DFT results

According to DFT-HSE06, ordered Cd₀.₆Mg₀.₄Se₀.₆Te₀.₂S₀.₂ in Cm, No. 8 has an average Mg-site bond length (4 nearest neighbors) of 2.577 Å. According to DFT-r2SCAN, Cu7Si2 in P-3m1 has an E_form of -0.02 eV/atom. At the TPSS level, Ag2 As2 Ba1 in I4/mmm, No. 139 (+1.6% [001] uniaxial strain) shows a reflectance (589 nm) of 36.84 %, a refractive index n (λ = 589 nm) of 2.641, an Im(ñ) at 589 nm of 1.862, a refractive index n (λ = 193 nm) of 1.371 and an Im(ñ) at 193 nm of 1.780. According to DFT (LDA), PbS2 in P21/c has an average volume per atom of 23.7 Å³ per atom. According to DFT-PBEsol, Mn3Ir4Ga in Pmmm (remark: doubtful) has a distance from Ga to its farthest first-shell neighbor of 2.768 Å. At the PET-OMat-S (machine-learned potential) level, lanthanum fluoroselenide (LaSeF) in P6₃/mmc, No. 194 (biaxially strained by +1% in the (0001) plane) shows an average volume per atom of 21.7 Å³ per atom. According to DFT-HSE06, Hg1 Pb2 Se3 Sn1 Te1 in Pm, No. 6 has a DOS within ~0.2 eV of E_F of 0.036 states/eV per atom. At the DFT-r2SCAN level, Cu9 Pd2 Pt1 in P4/mmm, No. 123 (-3% [100] uniaxial strain) shows a DOS within ~0.4 eV of E_F of 0.383 states/eV per atom, a strain energy E_s of 2.829 meV atom⁻¹ and an axial stress under uniaxial loading (tensile positive) of -2.093 GPa. According to DFT-PBEsol, NbWC2 in Pmm2 (+3% uniaxial strain along [100]) has a DOS within ~0.4 eV of E_F of 0.535 states/eV per atom, a strain energy E_s of 21.55 meV atom⁻¹ and an axial stress under uniaxial loading (tensile positive) of 21.72 GPa. According to rMGGAC, NaGeBiTe3 in P3m1 (-1% uniaxial strain along [0001]) has a calculated energy band gap of 1.52 eV. At the DFT-HSE06 level, As1 Cd1 Sb1 Si1 in I2₁2₁2₁, No. 24 shows a calculated energy band gap of 0.81 eV. At the DFT-r2SCAN level, silicon(IV) oxide (SiO₂) in P1, No. 1 (+1% [100] uniaxial strain) shows an average volume per atom of 17.2 Å³ per atom. In the lab, unstrained SiO2 (P1) shows a volume of 14.74 Å³/atom (diffraction). At the BEEF-vdW level, Be1 Cu4 Ge2 Se6 Te2 Zn1 in Pm, No. 6 (biaxially strained by +1.6% in the (001) plane) shows a strain energy E_s of 3.684 meV atom⁻¹ and an average in-plane stress (tensile positive) of 1.565 GPa. According to r²SCAN+D3(BJ), C₁₈H₁₂N₂Se₂ in C2, No. 5 has a calculated smallest valence-to-conduction band gap at the same k-point of 2.979 eV. At the PET-OMAD-S (machine-learned potential) level, ordered In₀.₅Al₀.₅As in P3m1, No. 156 (biaxially strained by -2% in the (11-20) plane) shows an average volume per atom of 24.9 Å³ per atom. At the PET-OMat-S (machine-learned potential) level, ordered Mg₀.₈Zn₀.₂S₀.₈Se₀.₂ in P1, No. 1 shows an E_form of -1.26 eV/atom. At the MACE-MPA-0 (machine-learned potential) level, Al2 Hf2 Ni3 Rh1 in P3m1, No. 156 shows a lowest zone-centre optic mode frequency (negative when imaginary) of 80.54 cm^-1. According to DFT-r2SCAN, ordered Ga₂.₅Al₀.₅NAs₂ in Cm, No. 8 (-1.5% [001] uniaxial strain) has a strain energy E_s of 2.019 meV atom⁻¹ and an axial stress under uniaxial loading (tensile positive) of -2.366 GPa. At the DFT-PBEsol level, Ge2 Hg1 Pd8 in C2/m, No. 12 shows an E_form of -0.37 eV/atom. According to rev-vdW-DF2, ordered SnSe₀.₅Te₀.₅ in Pmn2₁, No. 31 has a calculated energy band gap of 0.28 eV. According to PET-OMat-S (machine-learned potential), K3 O4 Sb1 in P-43n, No. 218 (biaxially strained by -4.5% in the (001) plane) has a strain energy E_s of 20.51 meV atom⁻¹ and an average in-plane stress (tensile positive) of -3.709 GPa. At the rVV10 level, carbon diselenide (CSe₂) in P4₂/mnm, No. 136 (under 2 GPa) shows an average volume per atom of 25.3 Å³ per atom. At the SevenNet-l3i5 (machine-learned potential) level, Fe2 Mn5 Ni7 in P4/mmm, No. 123 (biaxially strained by +3.6% in the (001) plane) shows a strain energy E_s of 13.78 meV atom⁻¹ and an average in-plane stress (tensile positive) of 5.251 GPa. According to PBEsol+SOC, Ga5 Ni1 U1 in P4/mmm, No. 123 (remark: not the ground state; doubtful) has a maximum local spin moment of 0.527 Bohr magnetons. According to HSE06+D3(BJ), Ta2PdS6 in C2/m (+1% biaxial strain in the (100) plane) has a calculated energy band gap of 0.31 eV. In experiments on Ta2PdS6 (C2/m), the band gap is 0.82 eV (nanostructure, 3 layers). According to PET-OMat-S (machine-learned potential), Ni4 Os1 in Immm, No. 71 has a lowest zone-centre optic mode frequency (negative when imaginary) of 97.82 cm^-1. According to DFT-HSE06, Co3 Cu5 Ti8 in P4mm, No. 99 has a calculated energy band gap of 0.00 eV. According to HSE12s, Cu8 Sc1 Si8 U3 in I4mm, No. 107 has a magnetic moment of 0.31 μ_B/atom. According to SevenNet-l3i5 (machine-learned potential), Ba2 O6 Sn1 Zr1 in P4/mmm, No. 123 has a lowest zone-centre optic mode frequency (negative when imaginary) of 79.27 cm^-1. At the DFT-r2SCAN level, Ag1 Ir4 Ni3 in P-4m2, No. 115 shows a DOS within ~0.2 eV of E_F of 1.091 states/eV per atom. According to r²SCAN+D3(BJ)-ATM, HfVPt2Se8 in P2/m (no spin) has a DOS within ~0.4 eV of E_F of 0.400 states/eV per atom and a ΔE with respect to the FM-initialized state of 403.0 meV per V atom. According to vdW-DF2, Co1 Ir1 Ru4 in P3m1, No. 156 (-0.8% [11-20] uniaxial strain) has a magnetic moment of 0.21 μ_B/atom.